DFT results

Crystal  Symmetry  System  Functional  Remark  Calculated smallest direct gap [eV]  experiment
monoclinic C6 Si5 Sn1  Cm, no. 8  -0.75% uniaxial strain along [001]  HSE06@PBE  -  3.218  -
orthorhombic Ge1 Hf2 O6  C222, no. 21  -  HSE06  -  5.990  -
orthorhombic Al1 As4 Ga3  Amm2, no. 38  at 8 GPa  HSE03  -  1.796  Ga0.75Al0.25As (alloy, F-43m): band gap 1.81 eV (film, 300 K, direct, reflectivity)
W4S3Se5  P3m1  -1% biaxial strain in the (0001) plane  SCAN  -  1.424  -
InGaPSb  P3m1  +1% biaxial strain in the (0001) plane, other dimensions held  r²SCAN+D3(BJ)  -  0.305  -
tetragonal Br1 Cl2 Cs3 I1 K1  P4/mmm, no. 123  -  HSE06@PBE  -  5.120  -
CdBiO2Cl  P21/m  +1% uniaxial strain along [001]  PBE+D3(BJ)  -  3.046  -
GeSi2N4  P21/m  -1% biaxial strain in the (001) plane  PBE0@PBE  -  6.027  -
orthorhombic Hf1 O6 Pb2 Ti1  Pmm2, no. 25  -  PBE+U  -  2.716  -
tetragonal Ba2 In1 O6 P1  P4/mmm, no. 123  on the lattice of Ba2InVO6  HSEsol  -  2.789  -
Ge2SbAlS5  P3m1  -  rev-vdW-DF2  -  0.723  -
orthorhombic Ga1 In1 Te2  I222, no. 23  -  PBE0@PBE  doubtful: the step to a band edge, which was taken from another method's bands, may not hold here  1.101  -
hexagonal Ge1 In1 Na1 S4  P6₃, no. 173  at 4 GPa  PBE  -  1.500  -
HfSnO4  P4/mmm  at 4 GPa  HSE06@PBE  -  2.640  -
trigonal As2 Ge2 Te5  P3̄m1, no. 164  at 1 GPa  rev-vdW-DF2  -  0.285  -
anatase titanium(IV) oxide  I4₁/amd, no. 141  +1% biaxial strain in the (001) plane  r²SCAN+D3(BJ)  -  2.817  unstrained TiO2 (anatase, I41/amd): smallest direct gap 3.98 eV (experiment quoted from earlier work)
S3 Se3 Zr2  -  2D sheet, +1% biaxial strain in its plane  PBE  -  0.586  -
trigonal S1 Sb2 Se2  P3m1, no. 156  at 3 GPa  LDA  -  0.304  S1 Sb2 Se2 (alloy, Pnma): band gap 1.25 eV (nanostructure, optical absorption)
LiAuF6  R-3  +1.6% biaxial strain in the (0001) plane  PBEsol  -  2.144  -
MgZnTe2  P3m1  -  GW (G₀W₀@PBE)  -  2.334  -
monoclinic N2 O1 Ti1 Zr1  Cc, no. 9  -3% biaxial strain in the (001) plane  HSE06+D3(BJ)-ATM  -  3.075  -
orthorhombic Al1 Ga3 P4  Amm2, no. 38  at 6 GPa  GW (G₀W₀@PBEsol)  -  2.034  -
B2 caesium bromide  -  -  GW (G₀W₀@LDA)  -  6.541  band gap 7.3 eV
B-ditantalum pentoxide  C2/c, no. 15  +2.4% biaxial strain in the (001) plane, other dimensions held  HSE06@PBE  -  4.958  unstrained Ta2O5 (Amm2): band gap 4.0 eV (powder, diffuse reflectance)
GaAlN2  R-3m  -  LDA  -  2.633  -
rhombohedral Li1 Na1 Nb2 O6  R3, no. 146  +1.5% biaxial strain in the (11-20) plane  PBE  -  4.002  -
hexagonal Mo1 S2 Se2 W1  P6̄m2, no. 187  +1.5% biaxial strain in the (0001) plane  rev-vdW-DF2  -  0.377  Mo1 S2 Se2 W1 (alloy, P63/mmc): optical gap 1.74 eV (nanostructure, UV-Vis absorbance)
hexagonal As2 Ga3 P1  P6₃mc, no. 186  -  PBE0@PBE  -  2.229  -
orthorhombic Al1 B2 P3  Imm2, no. 44  -  PBEsol  -  0.578  -
cubic perovskite barium zirconium oxide  -  +1.2% uniaxial strain along [111]  GW (G₀W₀@PBEsol)  -  4.921  unstrained BaZrO3 (cubic perovskite, Pm-3m): smallest direct gap 4.89 eV (UV-visible transmittance)
In4Ga3PAs6  R3m  -1.5% uniaxial strain along [0001]  PBEsol  doubtful: the gap is so narrow that the bands may be crossed or inverted  0.028  -
Sr2InVO6  Fm-3m  +2.25% shear strain between [110] and [001]  PBE0  -  3.921  -